Calculated properties

AgZn2GaSe4 (I-42m, no. 121)
functional: G0W0@r2SCAN (with r2SCAN's spin-orbit coupling added)
calculated energy difference between the lowest direct and fundamental quasiparticle gaps (G₀W₀ including spin–orbit coupling): 0.00 eV

Cu5Ag (P4/mmm, no. 123)
functional: r2SCAN with the coupling to phonons
Sommerfeld constant from r2SCAN with any spin-orbit coupling correction included: 4.60 mJ/(mol K²)

Co4Ni3 (R-3m, no. 166)
functional: r2SCAN+rVV10
modulus of rigidity: 109 GPa
E: 283 GPa

Bi2Te3 (Pnma, no. 62)
functional: r2SCAN+rVV10
magnetic moment per atom: 0.00 μB per atom

NdCd6 (I4/mmm, no. 139), (310) facet
functional: r²SCAN
vacuum work function: 3.73 eV

Bi2Ge2S5 (Pnma, no. 62), (100) facet
functional: r2SCAN+rVV10
surface energy per unit area: 0.30 J/m²

ZnBeO2 (I-42d, no. 122)
functional: PBEsol, with HSE06's band energies
ρ_acoustic/ρ_total for holes, to the nearest 5%: 15 %
momentum scattering time of holes: 15 fs
hole mobility μh along the tetragonal, trigonal or hexagonal c axis: 18 cm²/(V s)
μp along the axis of maximum hole mobility, from full matrix elements: 18 cm²/(V s)
thermopower magnitude at a hole density of 10¹⁸ cm⁻³ from the same model: 560 μV K⁻¹
hole DOS effective mass from the HSE06 band structure: 1.94 mₑ

PrPdAl (P-62m)
functional: anisotropic Eliashberg theory in r2SCAN
Tc (anisotropic Eliashberg, r2SCAN): 0.9 K

lapieite (CuNiSbS3)
functional: HSE06
calculated VBM–CBM gap: 1.42 eV

Li2SiSe3 (Cmc2_1, no. 36)
functional: r²SCAN
magnetic moment per atom: 0.00 μB per atom

ZnBe2S3 (Fdd2, no. 43)
functional: r²SCAN
Λ at κ_cum/κL = 0.5 (r2SCAN phonon BTE, 300 K): 346.4 nm
isotropic average of the lattice thermal conductivity tensor at room temperature without isotopic disorder (phonon Boltzmann equation, r2SCAN meta-GGA): 20.51 W/(m K)
r2SCAN BTE 4ph share of heat-carrying phonon scattering at room temperature: 4.6 %

K2CN2 (C2/m, no. 12)
functional: Boltzmann equation in r2SCAN
wave-like tunneling fraction of the lattice thermal conductivity at room temperature from the Boltzmann transport equation with r2SCAN: 12.35 %
κph anisotropy ratio (max/min, 300 K, r2SCAN-BTE): 1.39
smallest principal value of the lattice thermal conductivity tensor at room temperature from the Boltzmann transport equation with r²SCAN: 2.22 W/(m K)
mean relative spectral width of the phonon modes at room temperature from Boltzmann transport theory at the r²SCAN level: 7.51 %
BTE-calculated mean phonon thermal conductivity κph at room temperature using the r²SCAN functional: 2.53 W/(m K)
average lattice thermal conductivity at room temperature for a grain size of 20 nm (r2SCAN): 1.83 W/(m K)

Ti2Pt (I4/mmm, no. 139), (101) facet
functional: r²SCAN
vacuum work function: 3.15 eV

pyrite-type MgO2
functional: r²SCAN
static dielectric constant κ: 6.3

Y2MoO5 (Pnma, no. 62)
functional: r2SCAN+U
remark: the magnetic order is undecided
site magnetic moment (max.): 1.19 μB
μ0M: 0.26 T
energy gain of the FM state over the most stable alternative spin configuration: -1 meV per magnetic atom

BaY2Si2O7F2 (P-1, no. 2)
functional: r²SCAN
atomic volume: 13.4 Å^3/atom
lab value: volume 13.37 Å³/atom (293 K, diffraction)